First-principles data

At the r2SCAN+rVV10 level, CdTe [Pa-3] shows a cell volume per atom of 31.4 Å3/atom. In experiments on CdTe (F-43m), the volume is 34.01 Å³/atom (diffraction).
According to r2SCAN+rVV10, Sm5Ag2Sb [I4/mcm] has a cell volume per atom of 27.7 Å3/atom.
According to r2SCAN meta-GGA, perovskite NdVO3 has a cell volume per atom of 11.8 Å3/atom. In the lab, NdVO3 (Pm-3m) shows a volume of 11.77 Å³/atom (diffraction).
At the GGA-PBEsol level, HfZrPd [P4/nmm] shows a cell volume per atom of 19.2 Å3/atom.
At the r2SCAN meta-GGA level, MgZr12C8O8 [R-3m] shows a cell volume per atom of 13.3 Å3/atom.
At the r2SCAN meta-GGA level, Hf3Al3N [Fd-3m] shows a cell volume per atom of 15.9 Å3/atom.
At the r2SCAN meta-GGA level, Ho4Se [Pbcm] shows a cell volume per atom of 28.5 Å3/atom.
According to r2SCAN meta-GGA, Ba2Nb7O8Se2 [I4/mmm] has a cell volume per atom of 15.8 Å3/atom.
According to r2SCAN meta-GGA, KPt3Ga2 [P6/mmm] has a cell volume per atom of 18.4 Å3/atom.
At the r2SCAN meta-GGA level, Li2SiTe2Se [Cmc21] shows a cell volume per atom of 27.6 Å3/atom.
According to r2SCAN+rVV10, Cs3Nb9Sb7 [P-6m2] (spin polarization neglected) has a cell volume per atom of 27.7 Å3/atom.
According to r2SCAN+D4, Fr3SbTe3 [P213] has a cell volume per atom of 53.2 Å3/atom.
According to r2SCAN+rVV10, CsLiPt8Cd2In13 [P4/nmm] has a cell volume per atom of 21.9 Å3/atom.
At the r2SCAN meta-GGA level, Cs4Rb2MgV2PoO8 [P-3m1] shows a cell volume per atom of 26.2 Å3/atom.
According to r2SCANh, CuTi15O32 [C2/m] has a cell volume per atom of 10.3 Å3/atom.
According to r2SCAN meta-GGA, NbNi6Ga [Pm-3m] has a cell volume per atom of 11.5 Å3/atom.
At the r2SCAN+rVV10 level, Cu3In2AlTe6 [I-42d] shows a cell volume per atom of 28.9 Å3/atom.
According to r2SCAN meta-GGA, B6O3N4 [P63/m] has a cell volume per atom of 9.5 Å3/atom.
According to r2SCAN meta-GGA, Zr4Pb3CN [P63mc] has a cell volume per atom of 20.6 Å3/atom.
At the HSE06+D3 level, RhSbS3 [Pnma] shows a cell volume per atom of 18.5 Å3/atom.
According to r2SCAN meta-GGA, TaWB [P3m1] has a cell volume per atom of 13.7 Å3/atom.
At the r2SCAN meta-GGA level, Na2Ti5O10 [P2/m] shows a cell volume per atom of 11.3 Å3/atom.
According to r2SCAN+U, Rb2UBr6 [P21/c] has a cell volume per atom of 38.9 Å3/atom.
According to r2SCAN meta-GGA, Sc5RhPd3Cu [P4/nmm] has a cell volume per atom of 17.5 Å3/atom.
At the r2SCAN+rVV10 level, 6H-BN [P63mc] shows a cell volume per atom of 5.9 Å3/atom. When BN (F-43m) is measured, the volume is 5.91 Å³/atom (diffraction).
According to r2SCAN meta-GGA, CaMg2MoO6 [R3] has a cell volume per atom of 11.1 Å3/atom.
At the r2SCAN meta-GGA level, BaCoSi3O9 [P-6c2] shows a cell volume per atom of 12.7 Å3/atom.
At the r2SCAN meta-GGA level, NiTi2S4 [P2/m] shows a cell volume per atom of 16.3 Å3/atom.
At the r2SCAN meta-GGA level, LuWO4Br [P4/nmm] shows a cell volume per atom of 20.8 Å3/atom.
At the r2SCAN meta-GGA level, TiW2B4 [P42/mmc] shows a cell volume per atom of 9.5 Å3/atom.
At the r2SCAN meta-GGA level, EuGe39Se32S8 [P1] shows a cell volume per atom of 25.1 Å3/atom.
At the HSEsol level, ordered CuIn0.5Ga0.5Te2 [I-42m] shows a cell volume per atom of 28.0 Å3/atom.